Calculated properties

Compound, Space group, Method, Computed band gap [eV], observed
Cu₃SbSe₃, R-3, DD-r²SCANH with spin-orbit coupling, 1.0, "Cu3SbSe3 (Pnma): optical gap 0.95 eV (roughly, from a Tauc plot for an indirect gap, at room temperature, by optical absorption, on a powder)"
RbLuCdF6, P-3, PBEsol, 4.4, -
Sr₂As₂O₃Se₂, Fdd2, HSE06, 3.0, -
BaZrF₆, R-3m, HSE06, 8.8, -
Ba₂SiS₄, Pnma, r²SCAN+rVV10, 3.5, -
VCl₂, Pmma, HSE06, 3.4, -
NaAuF4, I4/mcm, r²SCAN+rVV10, 2.5, -
La₃Ge₃Br₂, C2/m, PBE, 0.0, -